First-principles data

| Formula | Symmetry | Case | lab value | Functional | Remark | Result |
|---|---|---|---|---|---|---|
| ZrPt<sub>2</sub>Se<sub>4</sub>Te<sub>2</sub> | P3m1 | - | - | r2SCAN+D3(BJ) | - | ΔH<sub>f</sub> -0.71 eV/atom |
| TlNbO<sub>4</sub> | P2/c | - | - | DFT-r2SCAN | - | density ρ 7.795 g/cm³; mean nearest-neighbor separation 1.964 Å; length of lattice vector a 4.999 Å; b lattice parameter 5.900 Å; c-axis lattice parameter 5.222 Å; lattice angle β of the conventional cell 91.77 ° |
| LiFeBr<sub>4</sub> | I-4 | - | - | DFT-r2SCAN | - | electron band mass 4.46 m₀ |
| NiRuAl<sub>2</sub> | I-4m2 | - | - | DFT-PBEsol | - | atomic volume 12.8 Å3/atom |
| RbAuH<sub>2</sub> | R-3m | - | - | DSH | - | calculated minimum direct energy gap 5.965 eV |
| HfPt<sub>2</sub>Cu | I4/mmm | - | - | DFT-PBEsol | - | atomic volume 15.2 Å3/atom |
| ordered Cd<sub>0.5</sub>Zn<sub>0.5</sub>Se | P-4m2 | +1% (001) biaxial strain | - | DFT (LDA) | - | atomic volume 24.3 Å3/atom |
| ScZnCoGa | F-43m | - | - | WC | - | atomic volume 14.2 Å3/atom |
| Ti<sub>4</sub>W<sub>3</sub>Al | Pmmm | - | - | MACE-MPA-0 (machine-learned potential) | - | lowest optical-branch frequency at the BZ center (negative for an imaginary mode) 69.10 cm^-1 |
| CaC2-type YC<sub>2</sub> | - | +1% (001) biaxial strain | unstrained YC2 (I4/mmm): volume 13.95 Å³/atom (diffraction) | rSCAN | - | atomic volume 14.1 Å3/atom |
| AgNi<sub>2</sub>AlO<sub>4</sub> | I-42m | constrained to the AgZn<sub>2</sub>AlO<sub>4</sub> lattice | - | r2SCAN+rVV10 | doubtful: the run may have ended in a false, metastable or unconverged electronic or spin state | calculated E<sub>gap</sub> 0.00 eV |
| hexagonal YTiB4 | P6/mmm, hexagonal | - | - | DFT-r2SCAN | - | atomic volume 10.2 Å3/atom |
| PbGeSi | P-1 | - | - | DFT-PBEsol | - | atomic volume 26.8 Å3/atom |
| Ti2V2N3 | C2/m | - | - | MACE-MPA-0 (machine-learned potential) | - | incompressibility 211 GPa |
| Mg<sub>2</sub>Zn<sub>2</sub>Se<sub>3</sub>Te | Cm | - | - | DFT-PBEsol | - | G<sub>H</sub> 17.93 GPa; Young's modulus (Voigt–Reuss–Hill average) 48.06 GPa; highest zone-center phonon frequency of the computed cell 304.3 cm^-1; mixing energy relative to Zn<sub>4</sub>Se<sub>3</sub>Te and Mg<sub>4</sub>Se<sub>3</sub>Te in the Cm structure 37.76 meV per atom; ν (Hill average) 0.340; polycrystalline longitudinal sound velocity 4.107 km/s |
| GaAlTe<sub>3</sub> | R3c | - | - | MS-PBEl | - | calculated E<sub>gap</sub> 0.00 eV |
| NaLi<sub>2</sub>BiI<sub>6</sub> | R3 | +3% biaxial strain parallel to (0001), zero out-of-plane strain | - | DD-RSH-CAM+SOC | - | calculated E<sub>gap</sub> 2.97 eV |
| In5GaP5As | P3m1 | +1% biaxial strain in the (11-20) plane | - | DFT-PBEsol | - | atomic volume 25.3 Å3/atom |
| 3R-NbS<sub>2</sub> | - | - | - | vdW-DF3-opt2 | - | DOS near E<sub>F</sub> (about ±0.2 eV) 0.936 states/eV per atom; mean Fermi velocity ⟨v<sub>F</sub>⟩ 2.277 10⁵ m/s |
| MgHfF<sub>6</sub> | Fm-3m | - | - | DFT (LDA) | - | ΔH<sub>f</sub> -3.91 eV/atom |
| BaLaCa2Pt | P4/mmm | - | - | DFT-PBEsol | - | lowest optical-branch frequency at the BZ center (negative for an imaginary mode) 39.31 cm^-1 |
| ScGa<sub>2</sub>Al<sub>2</sub>N<sub>5</sub> | R3m | +1% (0001) biaxial strain | - | GW (G₀W₀@HSE06) | - | calculated E<sub>gap</sub> 4.09 eV |
| MgAuZn | Imma | - | - | DFT-PBEsol | - | ΔH<sub>f</sub> -0.38 eV/atom |
| CH<sub>2</sub>ClF | P2<sub>1</sub> | at a pressure of 4 GPa | - | PBEsol+D3 | - | calculated E<sub>gap</sub> 5.94 eV |
| Ti<sub>3</sub>TaNb<sub>2</sub>Mn<sub>3</sub>Ru<sub>3</sub> | Cmm2 | - | - | DFT-r2SCAN | - | atomic volume 14.3 Å3/atom |
| NaK<sub>2</sub>AgO<sub>2</sub> | I4/mmm | - | - | PET-OMat-S (machine-learned potential) | without LO-TO splitting | highest Γ-point phonon frequency 542 cm^-1 |
| RbYIn<sub>2</sub>F<sub>6</sub> | R3 | at a pressure of 6 GPa | - | DFT-r2SCAN | without LO-TO splitting | highest Γ-point phonon frequency 466 cm^-1 |
| Ti<sub>4</sub>PtZn | P4/mmm | - | - | vdW-DF3-opt2 | - | DOS near E<sub>F</sub> (about ±0.2 eV) 0.722 states/eV per atom |
| Cu3Ni | R-3m | - | - | PET-OMat-S (machine-learned potential) | - | lowest optical-branch frequency at the BZ center (negative for an imaginary mode) -27.70 cm^-1 |
| MgCuPd2 | P4/mmm | - | - | DFT-r2SCAN | doubtful | DOS near E<sub>F</sub> (about ±0.2 eV) 0.270 states/eV per atom |
| CuF3 | R-3c | -1.2% biaxial strain in the (10-10) plane | - | DFT-HSE06 | doubtful | strain energy -136.8 meV per atom; mean biaxial stress (tension positive) -1.643 GPa |
| beta-cristobalite SiO2 | I-42d | +1.5% biaxial strain in the (100) plane | - | DFT-r2SCAN | - | strain energy 1.772 meV per atom; mean biaxial stress (tension positive) 1.553 GPa |